First-principles data

trigonal Na$_2$BaNiH$_8$ [#164] by r2SCAN → r²SCAN energy gap without spin-orbit interaction 1.00 eV
orthorhombic MgInGaS$_4$ [#74] by r2SCAN → r²SCAN energy gap without spin-orbit interaction 1.33 eV
Sn3As2Te6 [R-3m] by r2SCAN → r²SCAN energy gap without spin-orbit interaction 0.06 eV
rhombohedral Na$_3$PtSc$_3$O$_8$ [#166] by r2SCAN → r²SCAN energy gap without spin-orbit interaction 2.47 eV
C19H13ClN2O2 [P-1] by r2SCAN → r²SCAN energy gap without spin-orbit interaction 1.35 eV
monoclinic Pd$_2$GeO$_6$ [#12] by r2SCAN → r²SCAN energy gap without spin-orbit interaction 1.53 eV
orthorhombic Rb$_2$C$_3$O$_3$N$_3$H [#63] by r2SCAN → r²SCAN energy gap without spin-orbit interaction 5.07 eV [expt.: optical gap = 4.96 eV (UV absorption cut-off edge)]
RhSbSe [P213] by r2SCAN → r²SCAN energy gap without spin-orbit interaction 0.88 eV
phe-beryllium phosphorus nitride by r2SCAN → r²SCAN energy gap without spin-orbit interaction 4.72 eV
monoclinic Bi$_4$CdS$_7$ [#8] by r2SCAN → r²SCAN energy gap without spin-orbit interaction 1.43 eV
K2TiSb2Se6 [C2/m] by r2SCAN → r²SCAN energy gap without spin-orbit interaction 0.60 eV
La2Ce2O7 [Fd-3m] by r2SCAN → r²SCAN energy gap without spin-orbit interaction 2.52 eV
monoclinic C$_{14}$H$_{10}$CdO$_6$ [#13] by r2SCAN → r²SCAN energy gap without spin-orbit interaction 3.21 eV
normal spinel magnesium orthotitanate by r2SCAN → r²SCAN energy gap without spin-orbit interaction 5.00 eV
monoclinic KInS$_2$ [#15] by r2SCAN → r²SCAN energy gap without spin-orbit interaction 2.71 eV
tetragonal Ag$_2$InGaS$_4$ [#82] by r2SCAN → r²SCAN energy gap without spin-orbit interaction 1.17 eV
BaGaIO6 [P312] by r2SCAN → r²SCAN energy gap without spin-orbit interaction 3.30 eV
rhombohedral LuIn(BO$_3$)$_2$ [#148] by r2SCAN → r²SCAN energy gap without spin-orbit interaction 4.50 eV
orthorhombic Pb$_6$MoO$_6$(BO$_3$)$_2$ [#63] by r2SCAN → r²SCAN energy gap without spin-orbit interaction 2.42 eV
orthorhombic RhAsTe [#29] by r2SCAN → r²SCAN energy gap without spin-orbit interaction 0.61 eV
monoclinic FrTl$_5$Br$_6$ [#12] by r2SCAN → r²SCAN energy gap without spin-orbit interaction 2.96 eV
cubic YAg$_3$Co$_4$O$_{12}$ [#204] by r2SCAN → r²SCAN energy gap without spin-orbit interaction 0.69 eV
monoclinic C$_4$H$_6$N$_4$ [#15] by r2SCAN → r²SCAN energy gap without spin-orbit interaction 2.28 eV
Cu2MgSnTe4 [Pmn21] by r2SCAN → r²SCAN energy gap without spin-orbit interaction 0.47 eV